crystal	space group	method	K<sub>0</sub> [GPa]	expt.
TiSn<sub>3</sub>S<sub>4</sub>Se<sub>4</sub>	R3m	PET-OMat-S (machine-learned potential)	36	-
RuNiSnSi	Pmn21	GGA-PBE	140	-
In2PAs	Pmn21	PET-OMat-S (machine-learned potential)	53	-
CoPtSi2	Pmc21	PET-OMat-S (machine-learned potential)	182	-
MnRuP<sub>2</sub> (manganese ruthenium phosphide)	Pmc2<sub>1</sub>	MACE-MPA-0 (machine-learned potential)	206	-
B<sub>2</sub>NP	P3m1	PET-OMAD-S (machine-learned potential)	214	-
ordered Mo<sub>0.75</sub>W<sub>0.25</sub>O<sub>3</sub>	P1	PET-OMat-S (machine-learned potential)	42	-
AlVC<sub>2</sub> (aluminum vanadium carbide)	R3m	GGA-PBEsol	173	-
NiPdGe<sub>2</sub> (nickel palladium germanide)	Pmn2<sub>1</sub>	GGA-PBE	122	-
tetragonal calcium tungstate	-	GGA-PBEsol	82	bulk modulus 74 GPa (scheelite, powder, ADXRD in diamond-anvil cell)
ordered AlAs<sub>0.75</sub>P<sub>0.25</sub>	Cm	GFN1-xTB (tight binding)	68	-
YSc<sub>2</sub>N<sub>3</sub> (yttrium scandium nitride)	P4/mmm	MACE-MPA-0 (machine-learned potential)	188	-
Zr5C2N3	R-3m	PET-OMAD-S (machine-learned potential)	230	-
VW<sub>3</sub>Ge<sub>2</sub>Si<sub>6</sub>	C2/m	PET-OMAD-S (machine-learned potential)	199	-
CdInGaSe4	I-4	MACE-MPA-0+D3(BJ) (machine-learned potential)	37	-
cubic calcium titanate	-	PET-OMat-S (machine-learned potential)	173	CaTiO3 (perovskite, Pnma): bulk modulus 177 GPa (adiabatic aggregate value)